Calculated properties

Task: estimate the PBEsol result for B$_{4}$CoFe$_{3}$ (space group Pm, No. 6) (ε$_{biax}$ = -2.4% in the (010) plane).
Answer: density of states within about 0.2 eV of the Fermi energy 0.760 states/eV per atom, spin polarization P close to the Fermi level -75.24 % and maximum local spin moment 1.096 μB

Q: What does r²SCAN give for C$_{2}$HfTi (space group P4/mmm, No. 123)?
A: The bulk modulus B$_{0}$ is 252 GPa.

Q: What does PBE give for Gd2CuO4 (space group I4/mmm) (-1.5% uniaxial strain along [001], other dimensions held)?
A: The net magnetic moment μ is 2.00 μB per atom.

Task: estimate the PET-OMat-S (machine-learned potential) result for indium oxyfluoride (space group Fddd, No. 70) (shear strain of +4.5% between the [100] and [010] directions).
Answer: strain energy 5.814 meV/atom and shear stress component 3.132 GPa

Task: estimate the SevenNet-0 (machine-learned potential) result for Co$_{4}$Hf$_{3}$Ni$_{2}$Si$_{6}$ (space group F222, No. 22) (ε$_{biax}$ = +0.5% in the (001) plane).
Answer: strain energy 0.534 meV/atom and average in-plane stress (tensile positive) 1.270 GPa

Q: What does PBEsol give for stannite-type copper zinc germanium sulfide?
A: The calculated VBM–CBM gap is 0.44 eV.
As measured, it has a band gap of 2.25 eV (stannite, 300 K, direct).

Q: What does HSE06@PBE give for AgNO3 (space group R-3c) (on the lattice of NaNO3)?
A: The calculated smallest valence-to-conduction band gap at the same k-point is 3.226 eV.

Q: What does LDA give for HfO$_{6}$Pb$_{2}$Ru (space group I4/m, No. 87)?
A: The density of states within about 0.2 eV of the Fermi energy is 0.399 states/eV per atom, the spin polarization P close to the Fermi level is -46.05 % and the maximum local spin moment is 1.106 μB.

Task: estimate the PBEsol result for Ga$_{2}$MnO$_{6}$Si (space group P$\bar{6}$m2, No. 187) (remark: doubtful).
Answer: spin polarization P close to the Fermi level 3.63 % and maximum local spin moment 3.884 μB

Q: What does AM05 give for Li$_{13}$Sn$_{5}$ (space group P$\bar{3}$m1, No. 164) (under an applied pressure of 6 GPa)?
A: The density of states within about 0.4 eV of the Fermi energy is 0.170 states/eV per atom.

Task: estimate the PBE result for MgRu$_{2}$ (space group Fd$\bar{3}$m, No. 227).
Answer: density of states within about 0.2 eV of the Fermi energy 1.301 states/eV per atom, spin polarization P close to the Fermi level 4.25 % and maximum local spin moment 0.438 μB

Task: estimate the PBE result for Hf$_{2}$NbSi$_{4}$Ta (space group Pmmm, No. 47) (under an applied pressure of 12 GPa).
Answer: cell volume per atom 15.5 Å³/atom

Q: What does CHGNet 0.3.0 (machine-learned potential) give for ZnSnN2 (space group P3m1)?
A: The bulk modulus B$_{0}$ is 98 GPa.

Q: What does PET-OMat-S (machine-learned potential) give for CuMnO$_{2}$ (space group P$\bar{1}$, No. 2) (under an applied pressure of 10 GPa) (remark: doubtful)?
A: The cell volume per atom is 11.2 Å³/atom.
Experiment gives CuMnO2 (C2/m) at ambient pressure a volume of 11.38 Å³/atom (diffraction).

Q: What does PBEsol give for BiCaMn$_{2}$Sb (space group P3m1, No. 156)?
A: The net magnetic moment μ is 0.00 μB per atom.

Q: What does PBE+U give for NaGdTiO4 (space group Pbcm)?
A: The cell volume per atom is 13.0 Å³/atom.

Task: estimate the r2SCAN+rVV10 result for BGaNP (space group P$\bar{6}$m2, No. 187) (ε$_{biax}$ = -0.5% in the (0001) plane).
Answer: calculated smallest valence-to-conduction band gap at the same k-point 1.035 eV

Task: estimate the LDA result for Mo$_{6}$NiRu (space group Pm$\bar{3}$, No. 200) (-3% [001] uniaxial strain).
Answer: density of states within about 0.2 eV of the Fermi energy 1.259 states/eV per atom

Task: estimate the MACE-MPA-0 (machine-learned potential) result for GeO$_{6}$PbSr$_{2}$ (space group P4/mmm, No. 123).
Answer: bulk modulus B$_{0}$ 126 GPa

Q: What does PBEsol give for rutile tantalum dioxide (under an applied pressure of 6 GPa)?
A: The cell volume per atom is 11.4 Å³/atom.
When TaO2 (I41/a) at ambient pressure is measured, the volume is 11.31 Å³/atom (diffraction).

Q: What does LDA give for CdGaOs$_{2}$Zn$_{4}$ (space group R$\bar{3}$m, No. 166) (under an applied pressure of 4 GPa)?
A: The density of states within about 0.2 eV of the Fermi energy is 0.347 states/eV per atom.

Q: What does HSE03 give for an atomically thin sheet of CdO$_{2}$Pb (in-plane strain: +1%, biaxial)?
A: The calculated VBM–CBM gap is 2.30 eV.

Task: estimate the PBEsol result for an atomically thin sheet of NaGaTe2 (remark: doubtful).
Answer: density of states within about 0.2 eV of the Fermi energy 0.302 states/eV per atom

Q: What does PBE+D3 give for NaCl-type lanthanum arsenide?
A: The cell volume per atom is 29.1 Å³/atom.
In the lab, it shows a volume of 28.72 Å³/atom (diffraction).

Q: What does PBEsol give for Fe$_{7}$Mn (space group Cmmm, No. 65) (ε$_{biax}$ = -0.5% in the (010) plane)?
A: The cell volume per atom is 10.7 Å³/atom.

Task: estimate the r²SCAN result for Mo2Ru2CN3 (space group P3m1) (at 4 GPa).
Answer: density of states within about 0.2 eV of the Fermi energy 0.791 states/eV per atom

Q: What does PBE give for AlC$_{4}$Hf$_{6}$Si (space group P$\bar{6}$m2, No. 187) (remark: doubtful: it includes the strain energy of another functional's geometry)?
A: The formation energy is -0.95 eV/atom.

Task: estimate the SevenNet-0+D3(BJ) (machine-learned potential) result for 3R-gallium selenide (ε$_{biax}$ = -2% in the (0001) plane).
Answer: cell volume per atom 24.0 Å³/atom
In experiments on unstrained GaSe (P63/mmc), the volume is 24.13 Å³/atom (diffraction).

Task: estimate the GW (G₀W₀@PBE) result for GeZrO4 (space group P-4m2) (on the lattice of HfZrO4).
Answer: calculated smallest valence-to-conduction band gap at the same k-point 0.821 eV

Task: estimate the rev-vdW-DF2 result for Mo$_{2}$TaW$_{5}$ (space group Pm, No. 6) (ε$_{biax}$ = +1% in the (010) plane).
Answer: calculated VBM–CBM gap 0.00 eV

Task: estimate the r²SCAN result for BeO (space group P42/mnm).
Answer: conduction-band effective mass 0.58 m_0

Q: What does HSE06@PBE give for InTe (space group R3m) (at 1.5 GPa)?
A: The calculated VBM–CBM gap is 0.56 eV.
In the lab, InTe (tetragonal TlSe-type, I4/mcm) at ambient pressure shows a band gap of 0.4 eV (77 K, scanning tunnelling spectroscopy).